First-principles data

ZrNb2C2 [C2/c]
functional: GGA-PBEsol
bulk modulus: 215 GPa

Ag₃K₂CsAs₂ [R3̄m]
functional: r2SCAN meta-GGA
volume: 29 Å³/atom

(112̄0) Sn₃CuZr₅ surface [P6₃/mcm]
functional: r2SCAN meta-GGA
surface energy: 1.7 J/m2

SnCoFe₂ [F4̄3m]
functional: r2SCAN meta-GGA
bulk modulus: 153 GPa

Zn2InPN4 [Pmn21]
functional: r²SCAN+rVV10
bulk modulus: 185 GPa

ZnBa₂O₃ [C2/c]
functional: r2SCAN meta-GGA
density: 6.17 g/cm³
energy above competing phases: -28 meV/atom
cohesive energy: 4.80 eV/atom

Ag2Mn3(P2O7)2 [P-1]
functional: r²SCAN+U
largest atomic moment: 4.28 μB
magnetisation: 0.00 T
lead of parallel spins over the best other order: -3 meV per magnetic atom

Li2S2O7 [Pnma]
functional: r2SCAN meta-GGA
volume: 12 Å³/atom

ZnMg₂As₂ [P3m1]
functional: r²SCAN+rVV10
density: 4.44 g/cm³
energy above competing phases: 4 meV/atom
cohesive energy: 2.89 eV/atom

(112̄0) Sr₂TlSbO₆ surface [R3̄]
functional: r2SCAN meta-GGA
ionization potential: 6.2 eV

(102) AlZnTi₂ surface [P4/mmm]
functional: r2SCAN meta-GGA
work function: 4.3 eV

Sb₃Te₂S [P3̄m1]
functional: rev-vdW-DF2
density: 6.00 g/cm³
energy above competing phases: 7 meV/atom
states at Fermi level: 0.01 per eV per atom

anti-Ruddlesden-Popper Sr4P2O [I4/mmm]
functional: diffusion Monte Carlo on cohesion (with LDA's fixed nodes, against r²SCAN)
correction by diffusion Monte Carlo to the cohesive energy: -0.12 eV per atom

Mg2ZnO3 [P-3m1]
functional: r2SCAN meta-GGA
bulk modulus: 175 GPa

YAl3N4 [Pmn21]
functional: r2SCAN meta-GGA
bulk modulus: 178 GPa

VTaO₅ [Pnma]
functional: HSE06 hybrid DFT
calculated least direct gap: 3.57 eV

Ba₄SbAsO [I4mm]
functional: r2SCAN meta-GGA
density: 5.15 g/cm³
energy above competing phases: -6 meV/atom
cohesive energy: 4.13 eV/atom

IrSnO₄ [Cmmm]
functional: r2SCAN meta-GGA
formation energy: -1.3 eV/atom

Pd₂S₃ [Pmmn]
functional: HSE06 hybrid DFT
size of the change in the HSE06 band gap for 1% of stretch in the plane: 62.4 meV

Zr₅RbTe₈ [C2/m]
functional: r²SCAN+rVV10
bulk modulus: 42 GPa

AgCuZnSnTe4 [I-4]
functional: r2SCAN meta-GGA
magnetic moment: 0.0 μB/atom

Ba2HgTeO6 [C2/m]
functional: r2SCAN meta-GGA
density: 7.57 g/cm³
energy above competing phases: -11 meV/atom
cohesive energy: 4.32 eV/atom

K₂NaO₄ [Ibam]
functional: r2SCAN meta-GGA
remark: the magnetic order is undecided
largest atomic moment: 0.19 μB
magnetisation: 0.11 T
lead of parallel spins over the best other order: 0.0 meV per magnetic atom

CaB₂C₆ [P6/mmm]
functional: r2SCAN meta-GGA
magnetic moment: 0.0 μB/atom

Rb2V3O8 [P4bm]
functional: r²SCAN+U
remark: the magnetic order is undecided
largest atomic moment: 0.66 μB
magnetisation: 0.05 T
lead of parallel spins over the best other order: 0.0 meV per magnetic atom

SnInAs [Imm2]
functional: r²SCAN+rVV10
magnetic moment: 0.0 μB/atom

Al2Si2O7 [C2/c]
functional: r²SCAN+rVV10
bulk modulus: 148 GPa

(110) IrGe₂ surface [Fm3̄m]
functional: r2SCAN meta-GGA
work function: 4.7 eV

Pr₂PbSi₂Se₈ [Cc]
functional: HSE06 hybrid DFT
remark: 4f levels left out
calculated least direct gap: 2.68 eV
calculated band gap with spin-orbit coupling: 2.27 eV

Mo₄La₅O₁₆ [P1]
functional: r²SCAN+U
volume: 13 Å³/atom

Ba3V2O8 [R-3m]
functional: HSE06 hybrid DFT
calculated band gap: 5.4 eV
observed: optical gap = 3.57 eV (powder, diffuse reflectance edge)

(102) Pt₃Co₃Ti₂ surface [Pmmm]
functional: r2SCAN meta-GGA
surface energy: 2.5 J/m2